Simulation summary

When Y3FeGe3 [#12] is calculated with r2SCAN, the theoretical band gap is 0.00 eV.
We ran HSE06 on BiRuO5 [P1] and found that its theoretical band gap is 1.07 eV.
When U2N2Te [#139] is calculated with r2SCAN, the theoretical band gap is 0.00 eV.
We ran HSE06 on In5As3S3 [#8] and found that its theoretical band gap is 1.44 eV.
We ran r2SCAN+rVV10 on MnSn4 [#139] (no spin) and found that its theoretical band gap is 0.00 eV.
We ran an optimally tuned hybrid with spin-orbit coupling on KNbO(P2O7) [P21/c] and found that its theoretical band gap is 7.32 eV.
When Sr3Sc4O9 [#146] is calculated with HSE06, the theoretical band gap is 5.09 eV.
When K2TiO3 [Cmcm] is calculated with TASK, the theoretical band gap is 4.58 eV.
We ran r2SCAN+rVV10 on Ag2GeTeS2 [#9] and found that its theoretical band gap is 0.61 eV.
As measured, Ti2AlC (P63/mmc) has a band gap of 0 eV (MAX phase, a metal, no gap). When H-phase Ti2AlC is calculated with r2SCAN, the theoretical band gap is 0.00 eV.
When scandium carbodiimide [#167] is calculated with HSE06, the theoretical band gap is 4.67 eV.
Experimentally, CuScS2 (P3m1) has a band gap of 2.05 eV (powder, diffuse reflection spectroscopy). We ran r2SCANh on CuScS2 [#156] and found that its theoretical band gap is 1.77 eV.
When Mg2CdTe3 [Imm2] is calculated with r2SCAN+rVV10, the theoretical band gap is 2.37 eV.
We ran r2SCAN on nickel(II) orthosilicate olivine and found that its theoretical band gap is 2.65 eV.
When Sn4TeS3 [#6] is calculated with HSE06, the theoretical band gap is 0.73 eV.
When Ga2SnI6 [R3] is calculated with HSE06, the theoretical band gap is 2.68 eV.
In experiments on AgGa0.5In0.5Te2 (alloy, I-42d), the band gap is 1.14 eV (film, optical absorption). We ran HSE06 on Ag2InGaTe4 [#82] and found that its theoretical band gap is 1.08 eV.
When scheelite strontium tungstate [#88] is calculated with r2SCANh, the theoretical band gap is 5.90 eV.
Measurements on Sr2ZnGe2OS6 (P-421m) find a band gap of 3.73 eV (optical). We ran HSE06 on melilite-type Sr2ZnGe2OS6 and found that its theoretical band gap is 3.59 eV.
We ran an optimally tuned hybrid with spin-orbit coupling on K2NiF4-type Ba2ZrO4 and found that its theoretical band gap is 5.24 eV.
We ran r2SCAN on Rh2NbGa [Fm-3m] and found that its theoretical band gap is 0.00 eV.
When Cu2InGaSe4 [#121] is calculated with HSE06, the theoretical band gap is 0.83 eV.
We ran r2SCAN on BaNd2ZnS5 [#140] (remark: 4f levels left out) and found that its theoretical band gap is 1.55 eV.
When CuPt2S4 [Fd-3m] is calculated with r2SCAN, the theoretical band gap is 0.00 eV.
We ran TASK on Ag2B2Te3Se [#5] and found that its theoretical band gap is 1.80 eV.
When thortveitite-type scandium pyrogermanate is calculated with G0W0 with spin-orbit coupling, the theoretical band gap is 7.15 eV.
When CdIn2Se2S2 (phase not stated) is measured, the band gap is 1.95 eV (298 K). When CdIn2Se2S2 [#111] is calculated with r2SCAN+rVV10, the theoretical band gap is 1.38 eV.
When MgCd7Se8 [#216] is calculated with DD-RSH-CAM with spin-orbit coupling, the theoretical band gap is 2.15 eV.
We ran r2SCANh on SrCa3La2As2O12 [P1] and found that its theoretical band gap is 5.59 eV.
Experimentally, CsZr0.5W1.5O6 (alloy, Fd-3m) has a band gap of 3.5 eV (diffuse reflectance). When Cs2ZrW3O12 [C2] is calculated with HSE06, the theoretical band gap is 4.38 eV.
We ran r2SCAN on barium squarate [#140] and found that its theoretical band gap is 3.04 eV.
When Tb5ZnTe4 [C2/m] is calculated with r2SCAN+rVV10 (remark: 4f levels left out), the theoretical band gap is 0.00 eV.